Calculated properties

compound; space group; case; functional; remark; top optical phonon [cm⁻¹]; experimental value
ordered GaAs0.5Sb0.5; P3m1; at 8 GPa; GAM; without LO-TO splitting; 271; -
Ga3Al2AsSb4; R3m; -0.8% uniaxial strain along [0001]; GGA-PBEsol; without LO-TO splitting; 329; -
potassium aluminate; Pna21; -; HSE06 hybrid DFT; without LO-TO splitting; 916; -
B2 RhIn; -; -3% biaxial strain in the (001) plane, other dimensions held; HSE06 hybrid DFT; without LO-TO splitting; 208; -
AgNa2LaI6; R3; -; r2SCAN meta-GGA; without LO-TO splitting; 147; -
In7P3As3Sb; R3m; -; GGA-PBEsol; without LO-TO splitting; 315; -
ThCdNAs; R-3m; -0.75% uniaxial strain along [11-20]; HSE06 hybrid DFT; without LO-TO splitting; 550; -
RbLi2YCl6; R-3; at 6 GPa; SG4; without LO-TO splitting; 384; -
CaAgSbO4; I-4; on the lattice of CaAgAsO4; GGA-PBEsol; without LO-TO splitting; 720; -
Pb2MgSnS4; Pmm2; -; PET-MAD-S 1.6 (machine-learned potential); without LO-TO splitting; 252; -
α-nitrogen; Pa-3; -; r2SCAN+D3(BJ); without LO-TO splitting; 2417; highest zone-centre phonon = 2328 cm⁻¹ (Raman)
BaCo2F6; P-31m; +1.6% uniaxial strain along [11-20]; GGA-PBEsol; without LO-TO splitting; 443; -
La2AuZn; Pm; -; GGA-PBEsol; without LO-TO splitting; 153; -
indium(III) arsenate; I41/amd; -; GGA-PBEsol; without LO-TO splitting; 858; -
InGeBi; Cm; -; GGA-PBEsol; without LO-TO splitting; 105; -
TaWV2S8; Pmm2; -; rVV10; without LO-TO splitting; 395; -
BaPtWO6; P312; -; HSE06 hybrid DFT; without LO-TO splitting; 788; -
La2NiSb; Amm2; on the lattice of Sc2NiSb; MACE-MPA-0 (machine-learned potential); without LO-TO splitting; 292; -
VAl; Pmma; -; GGA-PBEsol; without LO-TO splitting; 373; -
CuAl2AsSe2; I-4m2; -; DFT-LDA; without LO-TO splitting; 407; -
NiSbO2; C2221; +3% uniaxial strain along [100], other dimensions held; MACE-MPA-0 (machine-learned potential); "doubtful: it relaxed to a cell whose proportions differ from the given one's by over 8%; without LO-TO splitting"; 513; -
wurtzite aluminium phosphide; P63mc; at 6 GPa; r2SCAN meta-GGA; without LO-TO splitting; 471; -
K2Li2PbO4; C2/m; -; GGA-PBEsol; without LO-TO splitting; 585; -
SnCSi; Imm2; -; r2SCAN meta-GGA; without LO-TO splitting; 614; -